crystal & space group & system & method & remark & result & experimental value \\
\hline
TiN & I4/mmm, tetragonal & boron substitutional on nitrogen (B$_{\mathrm{N}}$), under -1% of biaxial strain in the (001) plane, 1 in 16 & SevenNet-l3i5 (machine-learned potential) & - & substitution energy E$_{sub}$ 3.19 eV & - \\
Mo$_3$Se$_2$S$_4$ & P1, triclinic & - & DFT-LDA & - & hole effective mass m$_h$* harmonically averaged over directions 0.735 m_e & - \\
GeAs & P4/mmm, tetragonal & - & MACE-MPA-0 (machine-learned potential) & - & Voigt–Reuss–Hill shear modulus 42.15 GPa; Young's modulus (Voigt–Reuss–Hill average) 105.6 GPa; mixing enthalpy (reference states: Ge and As, both in space group Pm$\bar{3}$m) -58.57 meV per atom & - \\
Ta$_8$Si$_7$C & Fm$\bar{3}$m, cubic & - & PET-OMat-S (machine-learned potential) & - & formation energy referenced to the Fm$\bar{3}$m phases of TaC and TaSi 28.15 meV per atom; Voigt-Reuss-Hill Poisson ratio ν$_{VRH}$ 0.366; aggregate compressional wave velocity V$_P$ 4.723 km/s; polycrystalline transverse sound velocity 2.171 km/s; θ$_D$ from the mean sound velocity 286.1 K & - \\
B2 HfCo & Pm-3m & (110) surface, 11.0 Å film & DFT (PBEsol) & not the ground state; doubtful & total magnetic moment per atom 0.06 μB per atom & - \\
hcp Pt & P63/mmc & (11-20) surface, 8.3 Å film & PW91 & doubtful: it includes the strain energy of another functional's geometry & specific surface energy 1.94 J/m^2 & Pt (phase not stated): mean surface energy 2.28 J/m² (at melting point) \\
InGa$_4$PSb$_4$(010) slab & Cm, monoclinic & 6.4 Å film & PBEsol+D3(BJ) & - & electron affinity χ 4.53 eV & - \\
InGaAl2O6 & R3 & - & GW (G₀W₀@PBE) & - & computed bandgap energy 4.67 eV & - \\
MoO$_3$-II & P2$_1$/m, monoclinic & two-dimensional (2D) nanosheet, 2 layers & SCAN & - & electron affinity χ 6.93 eV & MoO3 (Pnma): electron affinity 6.4 eV \\
GeSiCSn(11$\bar{2}$0) slab & R3m, rhombohedral & 9.4 Å film & DFT (PBEsol) & - & vacuum work function 4.48 eV & - \\
RbNaHI & P4mm & (110) surface, 9.2 Å film & PBE+D3(BJ) & doubtful: it includes the strain energy of another functional's geometry & specific surface energy 0.17 J/m^2 & - \\
AlTaCSi(11$\bar{2}$0) slab & R3m, rhombohedral & 6.1 Å film & AM05 & - & density of states within about 0.2 eV of the Fermi energy 0.425 states/eV per atom & - \\
Co$_3$Ni$_2$Si$_{10}$ & C2/m, monoclinic & - & DFT (PBE) & - & shortest nearest-neighbor distance 2.301 Å & - \\
CaF2-type NiSi$_2$(111) slab & - & 6.2 Å film & DFT (PBE) & - & vacuum work function 4.44 eV & NiSi2 (Fm-3m): work function 5.03 eV \\
ordered In$_{0.4}$Ga$_{0.6}$As(11$\bar{2}$0) slab & R3m, rhombohedral & 4.1 Å film & DFT (PBE) & - & ionization potential (IP) 5.04 eV & - \\
ordered Hf$_{0.5}$Ti$_{0.5}$O$_2$(001) slab & P2/c, monoclinic & 5.1 Å film & DFT (PBE) & - & specific surface energy 1.04 J/m^2 & - \\
ordered Zr$_{0.5}$Ti$_{0.5}$N & R$\bar{3}$m, rhombohedral & neutral titanium vacancy defect (Vac$_{\mathrm{Ti}}$), 28-atom cell, from the pure elements & DFT (PBE) & - & formation energy E$_f$ 2.87 eV & - \\
SnS2 & Fd-3m & (001) surface, 7.9 Å film & BLYP+D3(BJ) & - & ionization potential (IP) 5.65 eV & SnS2 (2H polytype, hexagonal layered, P-3m1): ionisation energy 6.44 eV (single crystal, (001) face, 300 K, XPS valence band and secondary electron cut-off) \\
3C-SiC & - & gallium substitutional on silicon (Ga$_{\mathrm{Si}}$), 1 in 27 & HSE03 & - & computed largest energy gap near the Fermi level 1.879 eV; computed ε(lowest unoccupied) − ε(highest occupied) 0.000 eV & undoped SiC (3C, F-43m): band gap 2.36 eV (298 K) \\
GeSi2N4 & I-42d & - & DFT (PBE) & - & heat of formation -0.66 eV atom⁻¹ & - \\
hcp Ni(0001) slab & P6$_3$/mmc, hexagonal & 12.1 Å film & vdW-DF-C09 & - & vacuum work function 5.05 eV & Ni (fcc, Fm-3m): work function 5.15 eV \\
Cd$_5$S$_3$SeTe(11$\bar{2}$0) slab & R3m, rhombohedral & 8.5 Å film & DFT (PBEsol) & - & electron affinity χ 4.26 eV & - \\
InGaNAs(11$\bar{2}$0) slab & P3m1, trigonal & 7.2 Å film & DFT (PBEsol) & - & specific surface energy -0.08 J/m^2 & - \\
LaSiGeNbO$_8$ & I$\bar{4}$m2, tetragonal & - & r2SCAN meta-GGA & - & volume per atom 12.4 Å3/atom & - \\